Calculations on the (100) surface of Zn5SeTe4 (Imm2) (6.4 Å film) with GGA-PBEsol yield a computed band gap of 1.51 eV.

Calculations on TiSnF8 (Cmmm) with GLLB-SC yield a computed band gap of 6.64 eV.

With HSE03, we obtain for CuAgCl<sub>2</sub> (No. 115) a computed band gap of 1.78 eV.

With LDA (VWN), we obtain for the (001) surface of WMo (Imma) (8.9 Å film) a computed band gap of 0.00 eV.

As measured, bulk Na2PdC2 (P-3m1) has a smallest direct gap of 2.09 eV (powder, diffuse reflectance). Calculations on a Na<sub>2</sub>PdC<sub>2</sub>(11-20) slab (No. 164) (6.7 Å thick layer) with GGA-PBEsol yield a computed band gap of 0.53 eV.

With GGA-PBE, we obtain for a Ni<sub>6</sub>SiSe<sub>2</sub>(100) slab (No. 107) (5.3 Å thick layer) a computed band gap of 0.00 eV.

With r2SCAN+rVV10, we obtain for hexagonal BaVSe<sub>3</sub> (No. 194) a computed band gap of 0.00 eV.

Calculations on B<sub>2</sub>Nb<sub>2</sub>SO<sub>7</sub> (No. 8) with GGA-PBEsol yield a computed band gap of 1.10 eV.

Experimentally, Ni3In (P63/mmc) has a band gap of 0 eV (a metal, no gap). Calculations on Ni3In (Pm-3m) with RPBE yield a computed band gap of 0.00 eV.

Calculations on WMo<sub>2</sub>S<sub>6</sub> (No. 8) with HSE06@PBE yield a computed band gap of 1.31 eV.

Calculations on a Ti<sub>3</sub>CuAl<sub>2</sub>(001) slab (No. 10) (13.6 Å thick layer) with GGA-PBE yield a computed band gap of 0.00 eV.

With HSE06@PBE, we obtain for Bi<sub>4</sub>Se<sub>3</sub>SCl<sub>4</sub> (No. 6) a computed band gap of 2.36 eV.

Calculations on an isolated sheet of BiSbSeTe<sub>2</sub> (No. 11) (2 monolayers) with r2SCAN+rVV10 yield a computed band gap of 0.69 eV.

With GGA-PBE, we obtain for the (11-20) face of bismuth monophosphide (BiP) (No. 160) (12.2 Å thick layer) a computed band gap of 0.15 eV.

With BLYP, we obtain for Ni4AgCuSb2 (P4/mmm) a computed band gap of 0.00 eV.

Experimentally, bulk CaSe (NaCl structure, Fm-3m) has a band gap of 3.85 eV (2 K, indirect, X-Gamma). Calculations on a rocksalt calcium monoselenide(001) slab (No. 225) (17.9 Å thick layer) with BLYP yield a computed band gap of 2.25 eV.

With PBEsol+D3(BJ), we obtain for Si<sub>3</sub>GeO<sub>8</sub> (No. 156) a computed band gap of 4.31 eV.

With HSE, we obtain for the (11-20) surface of InGa2SbAs2 (P3m1) (6.4 Å film) a computed band gap of 0.95 eV.

With GGA-PBEsol, we obtain for a LaNi<sub>2</sub>As<sub>2</sub>(101) slab (No. 139) (7.6 Å thick layer) a computed band gap of 0.00 eV.

With GGA-PBE, we obtain for TiCoNiAl (No. 99) a computed band gap of 0.00 eV.

With HSE, we obtain for In<sub>2</sub>SeS (No. 156) a computed band gap of 1.33 eV.

With GGA-PBEsol, we obtain for a NaAgO(110) slab (No. 216) (5.9 Å thick layer) a computed band gap of 0.40 eV.

With HSE06@PBE, we obtain for a ZnCd<sub>2</sub>Se<sub>2</sub>Te(11-20) slab (No. 156) (4.4 Å thick layer) a computed band gap of 2.78 eV.

With r²SCAN, we obtain for a MgCd<sub>2</sub>SeTe<sub>2</sub>(11-20) slab (No. 156) (6.7 Å thick layer) a computed band gap of 2.25 eV.